Calculated properties

At the r2SCAN meta-GGA level, Ga₅PAs₄ (R3m, #160) (+1% biaxial strain in the (0001) plane) shows an effective mass of electrons of 0.07 m₀.
At the GFN1-xTB (tight binding) level, a 2D sheet of tungsten diselenide (WSe₂) (+2% biaxial strain in its plane) shows a theoretical band gap of 1.75 eV.
At the rev-vdW-DF2 level, Ge₂TeSe (P4/mmm, #123) shows a Voigt–Reuss–Hill shear modulus of 42.05 GPa, an aggregate Young's modulus Y (VRH) of 100.2 GPa, an elastic stiffness coefficient c11 of 108.4 GPa, an elastic stiffness coefficient c12 of 53.67 GPa, an elastic stiffness coefficient c13 of 0.70 GPa and an elastic stiffness coefficient c33 of 159.1 GPa.
At the GGA-PBE level, BiAu₂AsO₈ (C2, #5) (+3% uniaxial strain along [100]) shows an average volume per atom of 17.2 Å^3/atom.
According to GGA-PBEsol, TiZr₂C (P6₃/mmc, #194) has a cell parameter a of 3.219 Å, a cell length c of 15.06 Å, a volumetric mass density of 5.958 g/cc, a mean NN distance of 2.476 Å, a shortest Zr nearest-neighbour distance of 2.277 Å and a maximum first-shell Zr–neighbour separation r_max of 2.277 Å.
According to r2SCAN meta-GGA, Co3Ni2Si10 (C2/m) has a formation energy of -0.43 eV atom⁻¹.
At the r2SCAN meta-GGA level, MoWO₄ (Cmmm, #65) shows a DOS within ~0.2 eV of E_F of 0.293 states/eV per atom.
At the GGA-PBE level, stannite-type silver zinc tin sulfide (+3.6% shear strain between [110] and [001]) shows a mean NN distance of 2.434 Å, a shortest Sn nearest-neighbour distance of 2.451 Å and a maximum first-shell Sn–neighbour separation r_max of 2.464 Å.
Experimentally, PdTi2 (I4/mmm) has a volume of 16.00 Å³/atom (diffraction). According to MACE-MPA-0 (machine-learned potential), MoSi2-type PdTi₂ has an average volume per atom of 16.0 Å^3/atom.
According to SevenNet-0 (machine-learned potential), zinc-blende GaAs (F-43m) (+1% uniaxial strain along [110]) has an E(ε) − E(0) of 0.527 meV/atom and a tension-positive uniaxial stress of 0.710 GPa.
As measured, RbCl (Fm-3m) has a band gap of 8.3 eV. At the GW (G0W0 from PBE) level, rock salt rubidium chloride (Fm3̄m, #225) shows a theoretical min. direct gap of 7.785 eV.
At the GGA-PBEsol level, a sheet of GeBi2S2Te2 (+0.8% uniaxial strain in its plane, at right angles to a shortest lattice vector) (remark: without LO-TO splitting) shows a top zone-centre optical mode of 237 1/cm.